Calculated properties

monoclinic Nb$_{2}$WRe$_{5}$N$_{12}$ (Cm, No. 8) was studied in r²SCAN, where its compression modulus equals 251 GPa.
Within HSE06, as a correction to r2SCAN+rVV10, orthorhombic Cs$_{3}$Mg$_{2}$ZnAs$_{3}$(001) surface (Pmmn, No. 59) is found to have an ionization energy I from DFT-HSE06 of 1.45 eV and a HSE06 electron affinity of the most stable surface of 0.05 eV.
BaMg2Bi2 (P3m1) was studied in r2SCAN+rVV10, where its formation enthalpy equals -0.50 eV atom⁻¹.
Within a hydrogen-like model (on r2SCAN's band mass), an interstitial Au atom in tetragonal ZnBeO$_{2}$ (P4$_{1}$2$_{1}$2, No. 92) (remark: a hydrogen-like estimate) is found to have a donor ionization energy of 0.08 eV.
Within r²SCAN, cubic Ba$_{3}$Bi$_{4}$O$_{12}$(211) surface (Im-3m, No. 229) is found to have a surface formation energy of 0.84 J/m2.
Within r2SCAN+rVV10, monoclinic Hf$_{16}$Ta$_{4}$TlC$_{16}$Sb$_{8}$ (C2/m, No. 12) is found to have a Wulff shape elongation of 1.01, an equilibrium morphology flatness of 7.65, a percentage of total facet area from the dominant form in the equilibrium morphology of 79 %, a ⟨γ⟩_Wulff of 0.45 J/m2, an energy of formation of a 5 nm nanocrystal of -0.730 eV atom⁻¹ and an equilibrium morphology sphericity of 0.49.
orthorhombic Mo$_{9}$Zn$_{7}$Al$_{20}$(133) surface (Fmmm, No. 69) was studied in r²SCAN, where its surface formation energy equals 2.00 J/m2.
Within HSE06, zinc blende lanthanum nitride is found to have a calculated band gap of 2.17 eV.
Within r²SCAN, tetragonal Nb$_{4}$CuGe$_{3}$ (I4/mcm, No. 140) is found to have a modulus of rigidity (G) of 89 GPa and an E of 230 GPa.
hexagonal RaSnO$_{3}$ (P6$_{3}$/mmc, No. 194) was studied in HSE06, where its calculated band gap equals 3.22 eV.
Within r²SCAN, orthorhombic NiZnAs(010) surface (Pnma, No. 62) (spin-paired calculation) is found to have a work function Φ of 4.55 eV.
Within r2SCAN+rVV10, Mg19GeSe6S14 (I4/m) is found to have a ρ$_{calc}$ of 3.28 g/cm3, a ΔE vs. competing phases of 26 meV per atom and a cohesive energy per atom of 3.99 eV atom⁻¹.
monoclinic Gd$_{2}$B$_{5}$(11-1) surface (P2$_{1}$/c, No. 14) was studied in r²SCAN, where its work function Φ equals 2.99 eV.
Within rev-vdW-DF2, rhombohedral Y$_{2}$CBr$_{2}$ (R-3m, No. 166) is found to have a magnetic moment of 0.00 μB/atom.
Within r²SCAN, the (110) surface of HfMo2 (Fd-3m) is found to have a surface formation energy of 2.94 J/m2.
tetragonal Ir$_{3}$Pd$_{9}$Al$_{8}$Bi$_{4}$ (P-42m, No. 111) was studied in r²SCAN, where its formation enthalpy equals -0.70 eV atom⁻¹.
Within r²SCAN, orthorhombic Y$_{4}$RhSe$_{3}$(010) surface (Cmmm, No. 65) is found to have a surface formation energy of 0.69 J/m2.
Within r2SCAN+rVV10, hexagonal KCu$_{2}$Au$_{3}$(10-10) surface (P6/mmm, No. 191) is found to have a surface formation energy of 1.02 J/m2.
tetragonal Ca$_{10}$Bi$_{4}$O$_{3}$ (I4/mmm, No. 139) was studied in r2SCAN+rVV10, where its ρ$_{calc}$ equals 5.21 g/cm3, its ΔE vs. competing phases equals 82 meV per atom, its cohesive energy per atom equals 4.16 eV atom⁻¹ and its D(E$_{F}$) equals 0.38 per eV per atom.
Within r2SCAN+U, orthorhombic NiGe$_{7}$V$_{8}$O$_{32}$ (Fmm2, No. 42) is found to have an atomic volume of 9.6 A^3/atom.
hexagonal Ru$_{3}$Ir (P6$_{3}$/mmc, No. 194) was studied in r²SCAN, where its modulus of rigidity (G) equals 199 GPa and its E equals 503 GPa.
Within r2SCAN+rVV10, cubic PtSbAs (P2$_{1}$3, No. 198) is found to have a compression modulus of 138 GPa.
cubic TmRu(221) surface (Pm-3m, No. 221) was studied in r²SCAN, where its work function Φ equals 3.72 eV.
rhombohedral Li$_{2}$ZnF$_{4}$(10-10) surface (R-3, No. 148) was studied in r²SCAN, where its surface formation energy equals 0.43 J/m2.
Within r²SCAN, the (111) surface of Mn2B (Cmcm) (slab: large) is found to have a ΔE_H* (r2SCAN) of -0.48 eV, a ΔE_Cl* (r2SCAN) of -1.71 eV and a r²SCAN adsorption energy difference ΔE_H* − ΔE_Cl* of 1.23 eV.
ZnV2O4 (Fd-3m) was studied in r²SCAN, where its atomic volume equals 10.4 A^3/atom. In experiments on it, the volume is 10.62 Å³/atom (diffraction).
Within r²SCAN, orthorhombic ErZn$_{2}$ (Imma, No. 74) is found to have a ρ$_{calc}$ of 8.66 g/cm3, a ΔE vs. competing phases of -48 meV per atom and a D(E$_{F}$) of 0.48 per eV per atom.
orthorhombic LaSn (Pnma, No. 62) was studied in r²SCAN, where its ρ$_{calc}$ equals 6.64 g/cm3, its ΔE vs. competing phases equals -16 meV per atom, its cohesive energy per atom equals 4.51 eV atom⁻¹ and its D(E$_{F}$) equals 0.66 per eV per atom.
Within r2SCAN+D4, triclinic LiB$_{20}$N$_{20}$ (P-1, No. 2) is found to have a ρ$_{calc}$ of 2.35 g/cm3, a ΔE vs. competing phases of 44 meV per atom and a D(E$_{F}$) of 0.03 per eV per atom.
monoclinic KAlHfSiN$_{4}$ (P2$_{1}$/m, No. 11) was studied in HSE06, where its calculated direct gap E$_{g}$^dir equals 2.71 eV.
Within HSE06, PbGaF7 (Imma) is found to have a calculated band gap of 5.13 eV.
monoclinic Sr$_{24}$As$_{28}$Te$_{27}$ (Pm, No. 6) was studied in r2SCAN+rVV10, where its ρ$_{calc}$ equals 4.98 g/cm3, its ΔE vs. competing phases equals 32 meV per atom and its cohesive energy per atom equals 3.74 eV atom⁻¹.